{"formula": "Ta2Ag3", "sg": "I4/mmm, no. 139", "xc": "DFT (r2SCAN)", "calculated density [g cm⁻³]": 13.15, "average nearest-neighbor distance [Å]": 2.840, "unit-cell edge length a [Å]": 2.840, "unit cell dimension c [Å]": 21.46, "average distance from the Ag site to its 12 nearest neighbors [Å]": 2.905}
{"formula": "Y6As2SbBi3", "sg": "C2/m, no. 12", "case": "uniaxial strain ∥ [100]: -4.5%, transverse dimensions constant", "xc": "DFT-PBEsol", "mean density of states in a window of roughly ±0.4 eV centred on EF [states/eV per atom]": 0.185, "E_strain [meV atom⁻¹]": 32.77, "tension-positive uniaxial stress [GPa]": -9.009}
{"formula": "C8H20AsLiO4", "sg": "C2/c", "xc": "LC-ωPBE", "calculated band-gap energy [eV]": 6.71}
{"formula": "CaLa5S8", "sg": "I-4", "xc": "PET-OMat-S (machine-learned potential)", "cell volume per atom [A^3/atom]": 23.7}
{"formula": "C6H14N2O10", "sg": "P-1, no. 2", "xc": "HSE06+D3(BJ)", "cell volume per atom [A^3/atom]": 8.5, "observed": "volume 8.50 Å³/atom (93 K, diffraction)"}
{"formula": "titanium diselenide (TiSe2)", "sg": "R-3m, no. 166", "case": "ε_biax = +1.6% in the (0001) plane", "xc": "r2SCAN+D3(BJ)", "cell volume per atom [A^3/atom]": 23.0, "observed": "unstrained TiSe2 (P-3m1): volume 21.60 Å³/atom (diffraction)"}
{"formula": "Zn4Hg2S5Se", "sg": "P3m1", "xc": "Stillinger-Weber (force field)", "lowest ω_opt(Γ) (< 0 if imaginary) [cm⁻¹]": 31.69}
{"formula": "rhodium (Rh)", "case": "under uniaxial strain of +1% in the [110] direction", "xc": "DFT-PBEsol", "mean density of states in a window of roughly ±0.2 eV centred on EF [states/eV per atom]": 1.303, "average electron speed at the Fermi level [10⁵ m/s]": 6.131, "E_strain [meV atom⁻¹]": 1.926, "tension-positive uniaxial stress [GPa]": 4.405}